Simulation summary

BiRb₃, (0001)-cut slab, ca. 12 Å thick, outermost rubidium exchanged for potassium; DFT (PBE); electron affinity (EA): 2.3 eV
MoSiC₂ (space group R3m); PET-OMAD-S (machine-learned potential); elastic stiffness constant C44: 66.05 GPa
TaInO₄ (space group Cmmm), in-plane biaxial strain of +2%, (100)-oriented, i.e. {110} in the tetragonal setting; DFT (PBE); calculated width of the largest electronic gap close to E_F: 2.385 eV; calculated energy gap between occupied and unoccupied states: 2.385 eV
2H-SnS₂ (space group P3̄m1), two-dimensional structure, 1 monolayer; PBE+D3(BJ); mean nearest-neighbor separation: 2.581 angstrom; thickness between the outermost atoms: 2.967 angstrom; lattice constant a: 3.658 angstrom
Al₂LuScO₆ (space group P3̄m1), F substituting for O (site 1 of 3), 1 out of 18; r2SCAN meta-GGA; ΔE_sub: 1.8 eV
LaNi2B2C (space group I4/mmm), (100) surface, 3.8 Å film; DFT (PBE); E_vac − E_F: 3.8 eV
NbY₃O₇ (space group Cmcm); DFT (PBEsol); ρ: 5.564 g/cm3; mean nearest-neighbor separation: 2.077 angstrom; lattice constant a: 10.48 angstrom; unit-cell edge length b: 7.233 angstrom; c: 7.424 angstrom; mean bond length at the Y site for 4-fold coordination: 2.271 angstrom
(0001)-oriented δ-Ni₂Al₃ surface, thickness t = 9.8 Å; DFT (PBE); DOS within ~0.2 eV of E_F: 0.253 states/eV per atom
MnGeCl6 (space group R3), sheet, 2 layers; DFT (PBEsol); max. atomic spin moment m_s: 4.270 μB
(010)-oriented MoTi₃N₂ surface (space group Imm2), thickness t = 8.3 Å; r2SCAN meta-GGA; mean nearest-neighbor separation: 2.021 angstrom; distance between the top and bottom atomic planes of the slab: 6.502 angstrom; shortest nearest-neighbor distance: 1.958 angstrom
AlGaSc₂O₆ (space group R3), Sn substituting for Ga, 1 out of 4; RPBE; net magnetic moment of the simulation cell (spin only): 1 μB; max. atomic spin moment m_s: 0.263 μB
PtNiGeSi (space group Pmc21), (010) surface, 12.0 Å film; DFT (PBE); mean nearest-neighbor separation: 2.364 angstrom; distance between the top and bottom atomic planes of the slab: 10.50 angstrom; shortest nearest-neighbor distance: 2.329 angstrom
AlV (space group P6̄m2), neutral antisite Al on the vanadium sublattice, 36-atom simulation cell; DFT (PBEsol); DOS within ~0.4 eV of E_F: 0.794 states/eV per atom
scheelite-type ZrGeO₄; DFT (PBEsol); lattice constant a: 4.863 angstrom; c: 10.52 angstrom; ρ: 6.081 g/cm3; mean nearest-neighbor separation: 1.838 angstrom; shortest nearest-neighbor distance: 1.778 angstrom [measured: a = 4.866, c = 10.55 Å (X-ray diffraction)]
Hf₅TaCN₅ (space group P3m1); r²SCAN+rVV10; DOS within ~0.4 eV of E_F: 0.269 states/eV per atom
NbSi2, (0001) film, about 9 Å thick, with Ta for the outermost Nb; DFT (PBEsol); E_vac − E_F: 4.2 eV
CdZn₃Se₄ (space group I4̄2m); HSE06 hybrid DFT (remark: doubtful: it includes the strain energy of another functional's geometry); energy relative to the composition-weighted average of ZnSe and CdSe in their P4/nmm forms: 23.78 meV atom⁻¹
CrO3 (space group Ama2), Ta substituting for Cr, 12.5% Ta; MS2; net magnetic moment of the simulation cell (spin only): 1 μB; max. atomic spin moment m_s: 0.589 μB
BaMg2P2 (space group P-3m1), (11-20) surface, 11.0 Å film; PBE0@PBE; calculated E_g (direct): 2.698 eV
GeBi₂Te₄, neutral antisite Bi on the Ge sublattice in a sheet, with +3% equibiaxial in-plane strain applied to a 28-atom cell; DFT (PBE) (remark: doubtful); E_vac − E_F: 4.3 eV
MoWS₂Se₂ (space group P6̄m2), neutral missing Se atom, 24-atom supercell, -1.5% in-plane biaxial strain, (0001)-oriented in the ordered crystal's frame; optB88-vdW; calculated width of the largest electronic gap close to E_F: 0.326 eV; calculated energy gap between occupied and unoccupied states: 0.326 eV [measured: MoWS2Se2 (alloy, P63/mmc): optical gap 1.74 eV (nanostructure, UV-Vis absorbance)]
Mo₂TiWTe₈ (space group Pm), two-dimensional structure, thickness of 2 layers; vdW-DF2 (remark: doubtful); E_vac − E_F: 5.0 eV
MnAl2O4 spinel (space group Fd-3m), Fe substituting for Mn, 1 in 8; r2SCAN meta-GGA; lattice constant a: 8.182 angstrom; average distance from the impurity site to the 4 nearest atoms: 1.980 angstrom; ΔV_atom/V_atom: -0.252 %
Ge₂SSe₃ (space group P3m1), P substituting for Se (site 1 of 3), 1 out of 12; r2SCAN meta-GGA (remark: doubtful: it includes the strain energy of another functional's geometry); ΔE_sub: 1.4 eV
rock-salt HfC (space group Fm-3m), (110) surface, 6.5 Å film; DFT (PBEsol); E_vac − E_F: 3.4 eV [measured: HfC (Fm-3m): work function 3.47 eV (298 K)]
(112̄0)-oriented CdMgTe₂ surface (space group R3m), thickness t = 11.6 Å; PBE+D3; electron affinity (EA): 3.8 eV
AgZn2 (space group P63/mmc); WC (remark: doubtful); DOS within ~0.4 eV of E_F: 0.208 states/eV per atom
ZnMg₅Hg₂S₄Se₄ (space group P1); DFT (PBE); V/N: 25 Å3/atom
AlIn₄As₅ (space group Cm); DFT (PBEsol); V/N: 27 Å3/atom
Fe₂SeO₆ (space group P4₂/mnm); revPBE (remark: not the ground state); net magnetization: 0.3 μB/atom
Si₃GeSn₂ (space group P3m1), neutral Si interstitial, 24-atom simulation cell; DFT-LDA; DOS within ~0.4 eV of E_F: 0.200 states/eV per atom
Cd2SSe (space group R3m), (11-20) surface, 6.3 Å film; DFT (PBE); valence band maximum below the vacuum level: 5.7 eV